tetragonal HfVO4 in I41md / DFT (PBE) / V/N: 11.4 Å³/atom
HfIr2NiSi4 in Pm, -0.8% biaxial strain in the (010) plane / PET-MAD-S 1.6 (machine-learned potential) / V/N: 14.4 Å³/atom
orthorhombic NbVN2 in Pmm2, under biaxial strain of +0.8% in the (001) plane / SevenNet-l3i5 (machine-learned potential) / V/N: 10.1 Å³/atom
rhombohedral K2TaNbO6 in R3m / PET-OMAD-S (machine-learned potential) / V/N: 12.7 Å³/atom
tetragonal LuCuSSe in I41md / PET-MAD-S 1.6 (machine-learned potential) / V/N: 20.1 Å³/atom
trigonal Al3InN2As2 in P3m1, P3m1 ordering, 22% unlike pairs / CHGNet 0.3.0 (machine-learned potential) (remark: doubtful: it relaxed to a cell whose proportions differ from the given one's by over 8%) / V/N: 17.7 Å³/atom
monoclinic Ta2Nb4AsP5 in Cm / r2SCAN meta-GGA / V/N: 16.1 Å³/atom
SnPb2SiGe4 in Amm2, -1.5% biaxial strain in the (010) plane / DFT-LDA / V/N: 25.8 Å³/atom
trigonal W2CrO9 in P-3m1 / PET-OMAD-S (machine-learned potential) / V/N: 13.0 Å³/atom
HfAg5Sn2 in Pmm2, +1% biaxial strain in the (100) plane / PET-OMat-S (machine-learned potential) / V/N: 20.0 Å³/atom
La4Y2O9 in R3, +0.5% biaxial strain in the (0001) plane / DFT (PBEsol) / V/N: 15.1 Å³/atom
rutile-type tungsten dioxide / DFT (PBEsol) / V/N: 11.0 Å³/atom; vs measured: WO2 (P21/c): volume 11.09 Å³/atom (diffraction)
hexagonal NbAl5 in P6322 / DFT (PBE) / V/N: 16.4 Å³/atom
WZ indium arsenide / r2SCAN meta-GGA / V/N: 28.4 Å³/atom; vs measured: InAs (F-43m): volume 27.79 Å³/atom (diffraction)
monoclinic Ge4S3Se5 in C2, under biaxial strain of -1% in the (001) plane / SevenNet-l3i5 (machine-learned potential) / V/N: 27.4 Å³/atom
δ2-molybdenum mononitride, under uniaxial strain of +2% in the [11-20] direction / DFT (PBEsol) / V/N: 9.9 Å³/atom; vs measured: unstrained MoN (P63mc): volume 10.01 Å³/atom (diffraction)
Ca2NbSnO6 in I4/m / PET-MAD-S 1.6 (machine-learned potential) / V/N: 12.6 Å³/atom
orthorhombic Hf2ZrTaSi4 in Pmm2 / DFT (PBEsol) / V/N: 16.9 Å³/atom
ZrBeSi in P63/mmc, -1% biaxial strain in the (11-20) plane / DFT (PBEsol) / V/N: 14.0 Å³/atom
Hf3ZrO8 in P-42m / PET-MAD-S 1.6 (machine-learned potential) / V/N: 11.2 Å³/atom
InAgO in P4222 / r2SCAN meta-GGA / V/N: 20.4 Å³/atom
tetragonal In2AlNSb2 in I-4m2 / PET-MAD-S 1.6 (machine-learned potential) / V/N: 25.5 Å³/atom
orthorhombic In5P4As in Imm2 / PBE+D4 / V/N: 26.4 Å³/atom
orthorhombic IrCo2Al in Immm / DFT (PBEsol) / V/N: 12.1 Å³/atom
rhombohedral Hg2NBr (bromide of Millon's base) in R3m, at 2 GPa / PBE+D4 / V/N: 23.4 Å³/atom
tetragonal Hf2ZrTiO8 in P-42m / PET-OMat-S (machine-learned potential) / V/N: 11.0 Å³/atom
rhombohedral CaFe2TiO6 in R3 / MACE-MPA-0 (machine-learned potential) / V/N: 11.4 Å³/atom
cubic Ti (titanium) in Fm-3m / EAM (force field) / V/N: 17.9 Å³/atom; vs measured: Ti (P63/mmc): volume 17.64 Å³/atom (diffraction)
tetragonal NaLaZr2O6 in P4/mmm, at 6 GPa / SevenNet-0 (machine-learned potential) / V/N: 13.9 Å³/atom
rock-salt lutetium monosulfide / DFT-LDA / V/N: 18.2 Å³/atom; vs measured: volume 19.12 Å³/atom (diffraction)
InTaO2S2 in Cmmm / PET-MAD-S 1.6 (machine-learned potential) / V/N: 16.5 Å³/atom
L10 FeNi in P4/mmm / PET-OMat-S (machine-learned potential) / V/N: 11.2 Å³/atom; vs measured: volume 11.49 Å³/atom (diffraction)